Simulation summary

formula, symmetry, system, method, remark, result, expt.
CsGdZnTe3, Cmcm, "neutral Xe interstitial, 36-atom cell", PBEsol, -, net spin moment of the cell 42 μB; largest spin moment on one atom 6.935 μB, -
hexagonal ordered Cu₃In₀.₅Ga₀.₅, "P6̄m2, hexagonal", "neutral copper monovacancy (V(Cu)) (site 2 of 2), 24-atom cell, chemical potentials of the pure elements", r2SCAN+SOC, doubtful: it includes the strain energy of another functional's geometry, formation energy 0.60 eV, -
La2Ir3Hg, R-3m, -, OFR2, -, density of states within about 0.4 eV of the Fermi level 0.724 states/eV per atom, -
rhombohedral Ta₂W₃Mo₂, "R3̄m, rhombohedral", -, PBEsol, -, volume 16.0 Å³/atom, -
tetragonal Ca₂Zn₃Ga₄Al, "P4̄m2, tetragonal", "neutral zinc-on-gallium antisite (Zn(Ga)) (site 2 of 3), 40-atom supercell", r2SCAN, -, density of states within about 0.4 eV of the Fermi level 0.269 states/eV per atom, -
Ruddlesden-Popper Ba₂SnO₄, "I4/mmm, tetragonal", "lead substitutional on tin (Pb(Sn)), site fraction 1/5", N12, doubtful: it includes the strain energy of another functional's geometry, substitution energy 2.86 eV, -
Na2LiCoH6, Fm-3m, "(110) surface, 9.9 Å film", PBEsol, -, calculated smallest direct gap 1.587 eV, -
monoclinic LaYNi₂O₅, "Pm, monoclinic", -, HSE06, -, bulk modulus 151 GPa, -
Zr2Ta2MoC5, Cm, "P substituting for C (next to 6 Ta), 1 in 15", r2SCAN, -, density of states within about 0.4 eV of the Fermi level 0.336 states/eV per atom, -
cubic CoIn₂O₄, "Fd3̄m, cubic", "neutral cobalt monovacancy (V(Co)), 28-atom cell, chemical potentials of the pure elements", r2SCAN+rVV10, doubtful: it includes the strain energy of another functional's geometry, formation energy 3.85 eV, -
matlockite-type BaFI, P4/nmm, "(100) surface, 13.8 Å film", LAK, -, electron affinity 1.11 eV, -
ceria (CeO₂), "Fm3̄m, cubic", "(111) surface plane, 9.3 Å thick layer", r2SCAN+D4, -, ionization energy 6.56 eV, "CeO2 (Fm-3m): ionisation energy 7.55 eV (film, (111) face, photoelectron spectroscopy)"
orthorhombic CoPTe (100), "Pca2₁, orthorhombic", 11.6 Å thick layer, PBEsol, -, surface energy 1.01 J/m2, -
monoclinic BaSrSnTe₃, "C2, monoclinic", -, SOGGA, -, hole mass (harmonic mean over directions) 0.639 m_e, -
rhombohedral Hf₄O, "R3̄, rhombohedral", "neutral hydrogen interstitial (Hᵢ), supercell size: 30 atoms, chemical potential limit: O-rich", AM05, doubtful: it includes the strain energy of another functional's geometry, formation energy -0.40 eV, -
RhCo2Al3, P4/mmm, "(110) surface, 4.1 Å film", HSEsol, doubtful: it includes the strain energy of another functional's geometry, surface energy 2.14 J/m2, -